## Zr3Mn4Ge4 (Immm)
r2SCAN+DMFT at 600 K with a fixed double counting results
light transmittance τv (metal film, thickness 10 nm, DMFT): 27 %
calculated paramagnetic-state gap in the dynamical mean-field theory calculation of optical properties: 0.0 eV
DMFT optical spectral weight below 0.5 eV relative to band theory: 77 %
α(5000 nm) from DMFT: 20.6 per μm
DMFT reflectance at 5000 nm: 78 %
flat-surface solar absorptivity calculated by DMFT: 47.5 %

## GaGeO3 (P-31m)
r2SCAN meta-GGA results
lattice thermal conductivity along the a axis at 300 K from the Boltzmann transport equation with r2SCAN: 43.47 W/mK
b-axis lattice thermal conductivity at 300 K from the Boltzmann transport equation with r2SCAN: 43.47 W/mK
lattice thermal conductivity along [001] at 300 K obtained by solving the BTE with r2SCAN force constants: 21.65 W/mK
phonon mean free path at 50% cumulative lattice thermal conductivity at 300 K (BTE, r2SCAN): 261.6 nm
lattice contribution to the thermal conductivity at 300 K (directional average, single isotope per element, r2SCAN + BTE): 37.06 W/mK
four-phonon (4ph) share of scattering among the phonons responsible for heat transport at 300 K from the Peierls–Boltzmann equation in r2SCAN: 3.4 %

## Ho2RuZn3 (R-3m)
isotropic Eliashberg theory in r2SCAN results
r2SCAN superconducting transition temperature from isotropic Eliashberg theory: 0.5 K

## C14 YMg2 (P63/mmc)
r2SCAN meta-GGA results
cell volume per atom: 26.1 Å³ per atom
experimental value: volume = 25.65 Å³/atom (diffraction)

## Ba3Pb2BiO9 (P-1)
r2SCAN meta-GGA results
magnetic moment: 0.00 μB per atom

## α-trizinc divanadate
HSE06 hybrid DFT results
κph at 300 K along the most thermally conductive direction, from the BTE at the HSE06 level: 2.82 W/mK

## Ga2SiTe (I-42d)
r2SCAN meta-GGA results
enthalpy of formation: -0.20 eV atom⁻¹

## AsPO5 (P212121)
r2SCAN meta-GGA results
crystal density: 3.92 g/cm^3
decomposition energy ΔEd (compound minus competing phases): -76 meV/atom
energy of cohesion: 4.67 eV atom⁻¹

## BaGa (R-3m)
DFT (PBEsol) results
ρph(300 K) along the most conductive axis: 75.79 uOhm cm
maximum-to-minimum directional resistivity ratio: 1.33
phonon-limited electrical resistivity at 77 K from the Ziman formula: 20.85 uOhm cm
temperature coefficient of the phonon-limited resistivity at 300 K: 0.340 % per K
electron momentum relaxation time at 300 K (Drude model): 19.2 fs
ħω_p (PBEsol): 1.68 eV

## Ta4SnC2 (Cmcm)
the Boltzmann equation for a metal (r2SCAN, scaled by Ziman's formula, with PBEsol's spin-orbit correction) results
r2SCAN Ziman electron-phonon resistivity at 77 K, SOC-corrected where applicable: 16.37 uOhm cm

## Cu2Ni3Se8 (C2/m)
DFT (PBEsol) results
B0: 80 GPa

## La4Ti3O12 (R-3)
r2SCAN meta-GGA results
lattice thermal conductivity along the a axis at 300 K from the Boltzmann transport equation with r2SCAN: 2.88 W/mK
b-axis lattice thermal conductivity at 300 K from the Boltzmann transport equation with r2SCAN: 2.88 W/mK
lattice thermal conductivity along [001] at 300 K obtained by solving the BTE with r2SCAN force constants: 2.65 W/mK
phonon mean free path at 50% cumulative lattice thermal conductivity at 300 K (BTE, r2SCAN): 24.0 nm
lattice contribution to the thermal conductivity at 300 K (directional average, single isotope per element, r2SCAN + BTE): 2.80 W/mK
four-phonon (4ph) share of scattering among the phonons responsible for heat transport at 300 K from the Peierls–Boltzmann equation in r2SCAN: 12.1 %

## hafnium triselenide (P21/m)
r2SCAN+rVV10 results
crystal density: 7.30 g/cm^3
decomposition energy ΔEd (compound minus competing phases): -14 meV/atom
energy of cohesion: 4.87 eV atom⁻¹

## YbH2 (Pnma)
r2SCAN meta-GGA results
crystal density: 8.84 g/cm^3
decomposition energy ΔEd (compound minus competing phases): -8 meV/atom
energy of cohesion: 2.94 eV atom⁻¹
experimental value: density = 8.09 g/cm³ (orthorhombic)

## VMoB2 (Amm2), spin-orbit: if heavy
r2SCAN meta-GGA results
ωln: 36.3 meV
clean-limit London penetration depth (r2SCAN, with any spin-orbit correction): 42 nm
ξ0 (clean limit, r2SCAN + any SOC correction): 388 nm
r2SCAN pairing gap variation over the Fermi surface, with spin-orbit correction if any: 42 %
λ × mean-squared phonon energy from r2SCAN (SOC correction included, if any): 875 meV²

## Li2Pd3B (P4332), (111)-oriented surface
r2SCAN meta-GGA results
γ_surf: 1.29 J m-2